DFT results

PET-OMat-S (machine-learned potential) predicts that 2H-copper aluminum dioxide (#194) (+2% (11$\bar{2}$0) biaxial strain) has a volume of 10.5 Å³/atom. In the lab, unstrained CuAlO2 (P63/mmc) shows a volume of 9.99 Å³/atom (diffraction).